Simulation summary

ZrHf<sub>2</sub>GeO<sub>8</sub> in Amm2, no. 38 | PBEsol | E<sub>form</sub> -3.0 eV per atom
rock-salt TiN in Fm-3m | SCAN | V/N 9 Å^3/atom [lab value: volume = 9.49 Å³/atom (diffraction)]